Q: What does r2SCAN+rVV10 give for K2SiP2 [Ibam]?
A: The magnetization M is 0.00 Bohr magnetons per atom.

Task: estimate the PBE hop and exchange barriers with kinetic Monte Carlo result for Ag on Pd(100) at +2% strain, at 405 K and 100 ML/s.
Answer: fraction exchanged into the seed 0.0 %

Q: What does PBE give for AlSrK$_3$O$_4$ [#5]?
A: The volume is 22.0 Å³/atom.

Task: estimate the HSE06 result for AgBaSF [#129].
Answer: computed energy band gap 2.52 eV

Q: What does HSE06 give for NaCaLaCl6 [P3]?
A: The computed energy band gap is 6.07 eV.

Task: estimate the HSE06 result for BaGeTeO6 [P312].
Answer: computed energy band gap 5.08 eV

Q: What does HSE06 give for ordered BeTe$_{0.25}$Se$_{0.75}$ [#215]?
A: The computed energy band gap is 2.81 eV.

Task: estimate the HSE (33% exact exchange) defect and phase energies in mass action result for a crystal of GaAs with zinc doping of 10^19.25 per cm³, thermally annealed at 475 °C following 875 °C growth at anion share 0.5 under hydrogen at 10^−1 bar.
Answer: log10 of the solid solubility limit in atoms/cm³ 20.05 and supersaturation expressed as a chemical potential difference -0.386 eV

Q: What does r2SCAN give for ZnTe (dopant: Li, doping density: 10^19.5/cm³, growth: 1000 °C at anion share 0.8)?
A: The log10 of the hole concentration in cm⁻³ is 19.55, the acceptor ionisation energy is 0.0447 eV, the log10 of the solid solubility limit in atoms/cm³ is 20.67 and the supersaturation expressed as a chemical potential difference is -0.448 eV.

Experimentally, PbBa3O (Pm-3m) has a volume of 32.54 Å³/atom (diffraction).
Q: What does r2SCAN+rVV10 give for inverse perovskite PbBa$_3$O?
A: The volume is 32.4 Å³/atom.

Q: What does r2SCAN give for Ga$_{10}$Co$_2$Lu$_2$H [#107] (spin polarization neglected)?
A: The ΔE$_f$ is -0.34 eV/atom.

Task: estimate the r2SCAN+rVV10 result for BPSe2S2 [C2].
Answer: shear modulus G 28 GPa and tensile modulus 68 GPa

Q: What does PBE give for Ni$_3$S$_2$(21-31) surface [#155] (spin polarization neglected)?
A: The γ$_{surf}$ is 0.83 J/m2.

Task: estimate the HSE06 defect energies with mass action result for MoSe$_2$ (dopant: Nb, doping density: 10^20/cm³, growth: 1100 °C at anion share 0.7) (remark: in holes, at the solubility limit).
Answer: log10 of the maximum achievable doping in cm⁻³ 20.94

Q: What does r2SCAN give for Ir4ZnB3 [Pmmm]?
A: The ΔE$_f$ is -0.12 eV/atom.

Task: estimate the r2SCAN result for RhOF [#33].
Answer: shear modulus G 62.6 GPa and tensile modulus 168 GPa